Simulation summary

Task: estimate the r2SCAN meta-GGA result for LaRhB (space group Cmmm).
Answer: volume 18 Å³/atom

Q: What does r²SCAN+rVV10 give for Sc2Pd5Bi3 (space group Pc)?
A: The volume is 21 Å³/atom.

Task: estimate the r2SCAN meta-GGA result for Pd3AgGe (space group No. 2).
Answer: volume 16 Å³/atom

Task: estimate the r2SCAN meta-GGA result for AlMo3N5 (space group No. 12).
Answer: volume 10 Å³/atom

Q: What does r²SCAN+rVV10 give for ZrSeF2 (space group No. 2)?
A: The volume is 17 Å³/atom.

Task: estimate the r²SCAN+rVV10 result for Ni2InSb3 (space group No. 20).
Answer: volume 20 Å³/atom

Task: estimate the r²SCAN+rVV10 result for Hg3BeS4 (space group No. 148).
Answer: volume 20 Å³/atom

Q: What does r2SCAN meta-GGA give for BaSrHf2N4 (space group No. 11)?
A: The volume is 17 Å³/atom.

Q: What does r2SCAN meta-GGA give for V3In2Sn5 (space group No. 38)?
A: The volume is 25 Å³/atom.

Q: What does r2SCAN meta-GGA give for Ta3B (space group No. 63)?
A: The volume is 15 Å³/atom.

Q: What does r²SCAN+rVV10 give for Bi3S5 (space group No. 11)?
A: The volume is 24 Å³/atom.

Q: What does r²SCAN+rVV10 give for low-temperature GeS2 (space group No. 43)?
A: The volume is 25 Å³/atom.
Experimentally, it has a volume of 24.82 Å³/atom (diffraction).

Task: estimate the r²SCAN+rVV10 result for Bi4O5S (space group No. 2).
Answer: volume 18 Å³/atom

Task: estimate the r²SCAN+rVV10 result for La2FeRhTe6 (space group P-3m1).
Answer: volume 30 Å³/atom

Task: estimate the r2SCAN meta-GGA result for Ir4B (space group No. 6).
Answer: volume 13 Å³/atom

Q: What does r2SCAN meta-GGA give for SrCu2Sn2Bi4 (space group No. 1)?
A: The volume is 30 Å³/atom.